PBEsol gives the lutetium manganese nickel germanide Lu2Mn3NiGe4 [C222, #21] a bulk modulus K of 132 GPa. PBE0 predicts that SnGe3Si6 [I-4m2] (-3% uniaxial strain along [110], other dimensions held) has a calculated band-gap energy of 1.22 eV. SCAN gives the niobium ruthenium germanide NbRuGe [P-6m2, #187] a density of electronic states g(E) within roughly 0.2 eV on either side of the Fermi level of 0.454 states/eV per atom and a mean Fermi speed of 6.166 10⁵ m/s. CHGNet 0.3.0 (machine-learned potential) gives hexagonal sodium antimonide [P6_3/mmc, #194] (at a pressure of 4 GPa) a mean atomic volume of 25.4 Å^3/atom. In experiments on Na3Sb (P63/mmc) at ambient pressure, the volume is 29.48 Å³/atom (diffraction). TM gives the barium strontium gold arsenide BaSrAuAs [F-43m, #216] a mean atomic volume of 28.9 Å^3/atom. r2SCAN predicts that the copper germanide Cu7Ge [Fm-3m, #225] has a formation energy from the elements of 0.01 eV/atom. r2SCAN gives Ca2IrCdC [P4/mmm] a D_calc of 6.433 g/cc, a mean nearest-neighbor separation of 2.446 Å, an a-axis lattice constant of 5.155 Å, a lattice parameter c of 3.855 Å and a mean Cd-site bond distance (CN = 22) of 3.683 Å. r2SCAN gives ordered AlP0.5As0.5 [P-4m2, #115] ((110) in-plane biaxial strain of -1%) an a-axis lattice constant of 3.941 Å, a lattice parameter c of 11.03 Å, a D_calc of 3.100 g/cc, a mean nearest-neighbor separation of 2.398 Å, a smallest first-neighbour distance of aluminum of 2.377 Å and a largest Al–ligand distance in the first coordination shell of 2.433 Å.